Simulation summary

Task: estimate the DFT (PBEsol) result for Zr2AgGa (space group Pmm2, No. 25).
Answer: density ρ 7.965 g/cm3, mean distance to the closest neighbouring atom 2.885 Å, lattice parameter along the a axis 3.065 Å, unit-cell edge length b 4.875 Å, lattice parameter c 5.023 Å and average of the 12 shortest interatomic distances from the Ga site 2.982 Å

Task: estimate the DFT (PBEsol) result for CaPdN (space group P42/mmc) (on the lattice of CaNiN) (remark: doubtful: two programs disagree under PBEsol).
Answer: ωp ∥ c 0.975 eV and (ρλ)_c 311.1 10⁻¹⁶ Ω m²

Task: estimate the WC result for Ba2SrLa3Ca6 (space group I4mm, No. 107).
Answer: DOS near EF (about ±0.4 eV) 1.558 states/eV per atom

Q: What does HSE06 hybrid DFT give for Sc3CuIn2Al3 (space group P-62m, No. 189)?
A: The computed VBM–CBM gap is 0.00 eV.

Q: What does DFT-LDA give for CrCuTe4 (space group P2/m, No. 10) (+3% (100) biaxial strain)?
A: The total magnetic moment per atom is 0.45 μB per atom.

Task: estimate the PET-MAD-S 1.6+D3(BJ) (machine-learned potential) result for BSi2P (space group I-42d, No. 122).
Answer: lowest q = 0 optical phonon frequency ν_opt (minus sign if imaginary) 212.4 1/cm

Task: estimate the r2SCAN meta-GGA result for lithium cobalt oxide (space group Pmmn, No. 59).
Answer: V/N 8.0 A^3/atom
Experiment gives LiCoO2 (R-3m) a volume of 8.06 Å³/atom (diffraction).

Q: What does WC give for TiCoGe (space group P-62m, No. 189) (+3.6% equibiaxial strain in (0001), other strain components zero)?
A: The spin polarization P close to the Fermi level is 14.48 % and the largest atomic spin magnetic moment is 0.420 Bohr magnetons.

Task: estimate the DFT (PBEsol) result for CsRbPdH4 (space group Pmmm).
Answer: V/N 21.8 A^3/atom

Task: estimate the PET-OMAD-S (machine-learned potential) result for L12 ScIr3 (space group Pm-3m, No. 221).
Answer: V/N 14.8 A^3/atom

Q: What does MN12-SX give for lead selenide (space group R3m, No. 160)?
A: The computed direct band gap is 2.344 eV.
Experimentally, PbSe (rocksalt, Fm-3m) has a smallest direct gap of 0.29 eV (300 K).

Q: What does r2SCAN meta-GGA give for α′-gallium(III) sulfide (space group Cc, No. 9)?
A: The lowest q = 0 optical phonon frequency ν_opt (minus sign if imaginary) is 73.88 1/cm, the direction-averaged optical dielectric constant is 5.461 and the isotropically averaged refractive index n(λ → ∞) is 2.337.
In the lab, Ga2S3 (γ, F-43m) shows an electronic permittivity of 5.8 (298 K, infrared reflectivity).

Q: What does r2SCAN meta-GGA give for Ca2Au3Si (space group Pmm2)?
A: The DOS near EF (about ±0.2 eV) is 0.354 states/eV per atom, the intraband plasma frequency ωp (isotropic average) is 5.119 eV and the direction-averaged ρλ is 15.11 10⁻¹⁶ Ω m².

Task: estimate the PET-OMAD-S (machine-learned potential) result for Cu5Sn (space group C2, No. 5) (remark: without LO-TO splitting).
Answer: maximum zone-center phonon frequency (no LO-TO splitting) 233 1/cm

Task: estimate the evGW0@r2SCAN result for CdMg2S2Se (space group R3m, No. 160).
Answer: computed direct band gap 3.135 eV

Task: estimate the WC result for KRbLaBiSe4 (space group P2/m, No. 10) (remark: doubtful: it includes the strain energy of another functional's geometry).
Answer: enthalpy of formation -1.29 eV per atom